Simulation summary

- tetragonal WSi2 (I4/mmm), (001) surface, 3.9 Å film: DFT (LDA) work function 4.64 eV; vs measured: WSi2 (I4/mmm): work function = 4.62 eV
- rock-salt HfC (110) surface (Fm-3m), 13.0 Å film: DFT-r2SCAN (remark: doubtful: it includes the strain energy of another functional's geometry) surface energy 3.93 J/m2; vs measured: HfC (phase not stated): mean surface energy = 2.13 J/m² (1723 K, multiphase equilibrium)
- monoclinic ordered Sn0.75Si0.25S2 (C2/m): DFT (LDA) computed band gap 0.86 eV
- orthorhombic ordered Hf0.5Ti0.5N (001) surface (Pmmn), 6.2 Å film: r²SCAN+SOC work function 3.44 eV
- monoclinic CuCo2 (001) surface (C2/m), 11.3 Å film: DFT-PBE surface energy 1.81 J/m2
- trigonal Zn2PI (11-20) surface (P3m1), 4.0 Å film: HSE06@PBE ionization energy 6.44 eV
- trigonal ordered Hf0.5Ti0.5Te2 (P-3m1), substitutional niobium on the hafnium site, 1 in 4: PBE+D3(BJ) substitution energy 1.21 eV
- tetragonal ordered BeSe0.5S0.5 (P-4m2): PBE+D3(BJ) (remark: doubtful: it includes the strain energy of another functional's geometry) energy of mixing from BeSe and BeS in the F-43m structure 13.46 meV/atom
- rhombohedral SbScSe2Te (R3m), isolated sheet, 1 layer: PET-OMat-S+D3(BJ) (machine-learned potential) cleavage energy 0.50 J/m2
- cubic ScF3 (Pm-3m): PET-MAD-S 1.6+D3(BJ) (machine-learned potential) volume 16.3 Å³/atom; vs measured: volume = 16.15 Å³/atom (300 K, diffraction)
- NiAl3 (P21/m), (010) surface, 4.3 Å film: MEAM (force field) surface energy 1.26 J/m2
- orthorhombic CuRhF8 (100) surface (Imm2), 9.3 Å film: DFT (LDA) mean distance to the nearest neighbour 1.787 Å, distance between the film's outermost nuclei 8.791 Å, shortest distance between two atoms 1.708 Å
- trigonal Ge11Si (P3m1), neutral germanium-site vacancy (site 6 of 11), 48-atom cell: DFT-PBE (remark: doubtful: the moment doesn't fit the electron count, so bands are partly filled on this k-mesh) net spin moment of the cell 0.666 μB, largest spin moment on one atom 0.053 μB
- 6H-ZnS (P63mc): Stillinger-Weber (force field) volume 19.7 Å³/atom; vs measured: ZnS (16-layer polytype, P63mc): volume = 19.78 Å³/atom (diffraction)
- CoAgAl2 (P4/mmm): DFT-PBEsol density of states within about 0.4 eV of the Fermi level 0.372 states/eV per atom, spin polarisation near the Fermi level 2.51 %, largest spin moment on one atom 0.543 μB
- TaTi2Se6, P substituting for Se (next to 3 Ti) in a sheet, 16.7% P: DFT-r2SCAN (remark: doubtful) work function 5.54 eV
- NiRu, (101)-oriented film, about 8 Å thick ({111} on the underlying cubic axes), with Al for the outermost Ni: DFT (LDA) density of states within about 0.2 eV of the Fermi level 1.224 states/eV per atom
- trigonal ordered In0.75Ga0.25Se0.75S0.25 (P3m1), neutral gallium-site vacancy, 32-atom cell, from the pure elements: PBE+D3(BJ) formation energy 2.30 eV
- HfTiSi2 (P21/m): DFT-PBE shortest distance between two atoms 2.428 Å
- cubic Cu2Ni (111) surface (Fm-3m), 15.9 Å film: DFT-r2SCAN work function 5.02 eV
- AlVC2 (R3m), neutral V vacancy, 28-atom cell: DFT-PBEsol mean outward shift of the defect site's first shell of neighbours 0.358 Å, largest shift of a host atom 0.729 Å
- Sr2HfTiO6 (I4/m), N substituting for O (6-fold site), 1 in 18: SevenNet-0+D3(BJ) (machine-learned potential) substitution energy 4.87 eV
- 3R-WS2, isolated sheet, 2 layers: DFT (LDA) hole mass (harmonic mean over directions) 0.995 m_e
- baddeleyite-type TiO2 (P21/c): DFT-PBEsol computed smallest direct gap 2.273 eV; vs measured: TiO2 (anatase, I41/amd): smallest direct gap = 3.98 eV (experiment quoted from earlier work)